| formula | symmetry | case | theory | remark | ionization potential (IP) [eV] | experiment |
|---|---|---|---|---|---|---|
| rutile GeO2 | P42/mnm | (001) surface, 7.3 Å film | HSE06@PBE | - | 8.5 | - |
| Sn$_{2}$GeSSe$_{5}$ | Cm, No. 8 | 2D slab, 2L | PBEsol+D3(BJ) | doubtful | 5.8 | - |
| Sb$_{2}$Se$_{2}$Te | R3m, No. 160 | 2D slab, layer number N = 1 | LDA | doubtful | 5.2 | - |
| K$_{2}$Te | Fm$\bar{3}$m, No. 225 | (111) slab, slab thickness = 14.3 Å | PBEsol | - | 3.5 | - |
| Na$_{3}$PS$_{4}$ | I$\bar{4}$3m, No. 217 | (001) slab, slab thickness = 10.4 Å | PBEsol | - | 5.7 | - |
| CdZnTe$_{2}$ | R3m, No. 160 | (11$\bar{2}$0) slab, slab thickness = 6.8 Å | PBE0@PBE | - | 6.1 | - |
| Ge$_{4}$SSe$_{3}$ | - | 2D slab | HSE06 | - | 4.5 | - |
| InGaAlN$_{3}$ | P3m1, No. 156 | (11$\bar{2}$0) slab, slab thickness = 8.1 Å | HSE06@PBE | - | 6.1 | - |
| WMoTe4 | C2/m | sheet, 1 layer | LDA | - | 5.1 | - |
| ZnPS$_{3}$ | C2/m, No. 12 | 2D slab, 3L | HSE06@PBE | - | 6.7 | - |
| HgTe | F-43m | (110) surface, 6.9 Å film | PBEsol | - | 4.9 | HgTe (F-43m): ionisation energy = 5.5 eV (photoelectric threshold) |
| W2S3Se | - | neutral Se-on-S antisite (site 2 of 3) in a sheet, 36-atom cell | PBEsol | doubtful | 5.3 | - |
| SnSi$_{2}$Ge$_{3}$ | Pmn2$_{1}$, No. 31 | (100) slab, slab thickness 4.1 Å, H-passivated | PBE | - | 5.0 | - |
| In2NP | - | (100) film, about 8 Å thick (on the ordered crystal's own axes), with Sb for the outermost P | r²SCAN+D4 | - | 5.3 | - |
| TeO$_{2}$ | - | (001)-oriented slab, t ≈ 9 Å, outermost Te atoms replaced with Si | PBE | - | 6.6 | - |
| Zn3S2Se | P3m1 | (11-20) surface, 7.7 Å film | HSEsol | - | 6.6 | - |
| Na2PtH6 | Fm-3m | (111) surface, 12.5 Å film | r²SCAN | - | 6.1 | - |
| LiBiBr$_{4}$ | C2/m, No. 12 | 2D slab, 2L | HSE06@PBE | - | 7.5 | - |
| SnGe2Se3 | P3m1 | (11-20) surface, 6.0 Å film | PBEsol | - | 4.6 | - |
| rutile TiO$_{2}$ | P4$_{2}$/mnm, No. 136 | (001) slab, slab thickness = 7.4 Å | PBE | - | 5.7 | ionisation energy = 7.36 eV (single crystal, (001) face, photoelectron spectroscopy) |
| Cd5S2Se2Te | I-4m2 | (100) surface, 8.6 Å film | r²SCAN+rVV10 | - | 5.7 | - |
| wurtzite GaP | - | (10$\bar{1}$0) slab, slab thickness = 13.5 Å | PBE | - | 5.2 | GaP (F-43m): ionisation energy = 6 eV (approximate) |
| InGaSSe | P3m1, No. 156 | 2D slab, 3L | LDA | doubtful | 5.7 | - |
| CrOBr | Pmmn, No. 59 | 2D slab, 2L | rev-vdW-DF2 | - | 5.4 | - |
| potassium lutetium tetrafluoride | R-3m, #166 | (11-20)-oriented surface, 3.9 Å film | HSE06 | - | 9.6 | - |
| K$_{2}$Au$_{2}$GeSe$_{4}$ | Fddd, No. 70 | (010) slab, slab thickness = 10.5 Å | LDA | - | 5.3 | - |
| skippenite (Bi2Se2Te) | R-3m | sheet, 2 layers | PBE+D3(BJ) | - | 5.5 | - |
| ordered InTe0.25Se0.25S0.5 | Pm | free-standing 2D crystal, 2 layers | r²SCAN+D3(BJ) | doubtful | 5.7 | - |
| Sc$_{2}$BiO$_{4}$Br | P4/mmm, No. 123 | (101) slab, slab thickness = 7.2 Å | PBE | - | 5.4 | - |
| CsICl$_{2}$ | R$\bar{3}$m, No. 166 | (11$\bar{2}$0) slab, slab thickness = 6.0 Å | PBE+D3 | - | 6.0 | - |
| orthorhombic GeS | Pnma, No. 62 | 2D slab, 2L | PBE | - | 4.7 | GeS (orthorhombic (GeS-type, Pnma)): ionisation energy = 5.7 eV (photoemission) |
| MoSSe | - | Bi atom occupying a Mo lattice site (Bi$_{Mo}$) (next to 4 S and 2 Se) in a sheet, 8.33% Bi doping | HSE06@PBE | - | 5.4 | - |